Computed values

DFT (PBEsol) gives CaB6 (space group Pm-3m) a bulk modulus of 153 GPa. In experiments on it, the bulk modulus is 170 GPa (powder, synchrotron XRD in a diamond anvil cell at room temperature). PET-OMat-S (machine-learned potential) predicts that trigonal RhCo2Ag (space group P3m1) has a bulk modulus of 160 GPa.